Se3 Sn1 Te1 V1 [Pm]
functional: HSE06+D3(BJ)
theoretical energy band gap: 0.0 eV

La4Ti3O12 [R-3]
functional: DFT-PBEsol
average volume per atom: 12 Å3/atom
experimental value: volume 12.33 Å³/atom (diffraction)